Calculated properties

Crystal & Space group & System & Functional & B$_{0}$ [GPa] & lab value \\
\hline
TiWMoNi & F$\bar{4}$3m & - & EAM (force field) & 190 & - \\
L10 PdAu & - & - & GGA-PBEsol & 193 & - \\
α-zirconium & P6$_{3}$/mmc & - & PET-OMAD-S (machine-learned potential) & 88 & bulk modulus = 94.9 GPa (hcp) \\
NbWSi$_{4}$ & Cmmm & - & r2SCAN meta-GGA & 206 & - \\
InAl$_{2}$NAs$_{2}$ & I$\bar{4}$m2 & - & PET-OMAD-S (machine-learned potential) & 87 & - \\
delta-lithium aluminate & - & - & GGA-PBEsol & 161 & - \\
ScAlAs$_{2}$ & P3m1 & - & DFT-LDA & 66 & - \\
CdGeN2 & R-3m & - & GGA-PBEsol & 189 & - \\
ZnTe (zinc telluride) & - & +1% (001) biaxial strain & GGA-PBEsol & 50 & unstrained ZnTe (zincblende, F-43m): bulk modulus = 51 GPa \\
ilmenite-type cadmium titanate & - & - & PET-OMAD-S (machine-learned potential) & 163 & CdTiO3 (phase not stated): bulk modulus = 214 GPa \\
ordered Ge$_{0.5}$Si$_{0.5}$C & P$\bar{6}$m2 & -1% [1$\bar{1}$00] uniaxial strain & PBE+D3(BJ) & 91 & - \\
chalcopyrite-type zinc germanium phosphide & - & - & PET-OMAD-S (machine-learned potential) & 80 & bulk modulus = 79 GPa (energy-dispersive x-ray diffraction in a diamond anvil cell) \\